Simulation summary

Calculations on rhombohedral CoIr3(11-20) surface (#166) (5.4 Å film) with HSE06 yield a calculated bandgap of 0.0 eV. With HISS, we obtain for an atomically thin sheet of triclinic V2BaF12 (#1) (1 layer) a calculated bandgap of 5.8 eV. Calculations on orthorhombic Co2Mn(010) surface (#63) (19.0 Å film) with mBEEF yield a calculated bandgap of 0.0 eV. With HSE06, we obtain for a (100) film of Au2Cu8Si (about 13 Å thick (on the ordered crystal's own axes)) a calculated bandgap of 0.0 eV. With optB86b-vdW, we obtain for NiPS (Pca21) a calculated bandgap of 0.0 eV. With PBEsol, we obtain for a (101)-oriented film of Al4Rh5Zr (about 9 Å thick (on the ordered crystal's own axes), with Mg for the outermost Al) a calculated bandgap of 0.0 eV. Calculations on monoclinic SnCSi8 (#8) with sX-LDA yield a calculated bandgap of 0.0 eV. With HSE06, we obtain for the (001) surface of Pt8PdAl2 (C2/m) (11.9 Å film) a calculated bandgap of 0.0 eV. With HSE06, we obtain for tetragonal Ge5C3 (#121) a calculated bandgap of 1.0 eV. Calculations on a (010)-oriented film of Zn2AgPd8 (about 10 Å thick (on the ordered crystal's own axes), with Ni for the outermost Pd) with PBEsol yield a calculated bandgap of 0.0 eV. With HSE06, we obtain for monoclinic Nb2Ti4CN5(100) surface (#12) (4.5 Å film) a calculated bandgap of 0.0 eV. With HSE12, we obtain for In2SnMoO8 (Cmmm) a calculated bandgap of 2.7 eV. With HSE06, we obtain for monoclinic HgCd3SeTe3(010) surface (#8) (4.5 Å film) a calculated bandgap of 2.5 eV. Calculations on a (100)-oriented film of Al7Mg2Ca3 (about 14 Å thick (on the ordered crystal's own axes), with Sn for the outermost Al) with HSE06 yield a calculated bandgap of 0.0 eV. Calculations on rhombohedral PtZnLa2O6(11-20) surface (#148) (8.5 Å film) with HISS+SOC yield a calculated bandgap of 2.9 eV. With HSE06, we obtain for tetragonal AuPd4Ca5 (#123) a calculated bandgap of 0.0 eV. Calculations on tetragonal RhIr4Nb5(101) surface (#123) (8.4 Å film) with HSE06 yield a calculated bandgap of 0.0 eV. Calculations on hexagonal Al3PtTi2(10-10) surface (#194) (4.5 Å film) with HSE06 yield a calculated bandgap of 0.0 eV. With HISS, we obtain for the (110) surface of Ti5Ni3 (P4/mmm) (6.3 Å film) a calculated bandgap of 0.0 eV. Calculations on trigonal PbMg2F6 (#162) with r2SCAN yield a calculated bandgap of 5.8 eV. Calculations on PaO2 (Fm-3m) with MS-PBEl yield a calculated bandgap of 0.0 eV. With HSEsol, we obtain for the (010) surface of Bi3InS6 (P21/m) (4.0 Å film) a calculated bandgap of 2.1 eV. Calculations on Mg2Ag4SnGeSe8 (C2) with HSE06 yield a calculated bandgap of 1.4 eV. In experiments on bulk MgGeO3 (Pbca), the optical gap is 5.68 eV (polycrystal, 295 K, diffuse reflectance). With HSE06, we obtain for MgGeO3 ilmenite(10-11) surface (12.3 Å film) a calculated bandgap of 4.3 eV. Calculations on hexagonal ZrY2Mg6 (#191) with r2SCAN yield a calculated bandgap of 0.0 eV. Measurements on PbSbO2I (alloy, I4/mmm) find a band gap of 2.48 eV (UV/Vis diffuse reflectance). Calculations on orthorhombic PbSbO2I (#63) with HSE06 yield a calculated bandgap of 2.5 eV. Calculations on Ag3Cu2 (I4/mmm) with optPBE-vdW yield a calculated bandgap of 0.0 eV. With r2SCAN, we obtain for tetragonal NiPd5(101) surface (#123) (5.3 Å film) a calculated bandgap of 0.0 eV. With HSE06, we obtain for orthorhombic Ni2Nb2GeSi(110) surface (#26) (9.8 Å film) a calculated bandgap of 0.0 eV. Calculations on the (110) surface of Pt4Ag (I4/m) (13.3 Å film) with HISS+SOC yield a calculated bandgap of 0.0 eV. Calculations on the (110) surface of Heusler TiCo2Sn (Fm-3m) (8.5 Å film) with LDA yield a calculated bandgap of 0.0 eV. Calculations on CoPd2Cu3Sn2 (Pmmm) with HSE06 yield a calculated bandgap of 0.0 eV.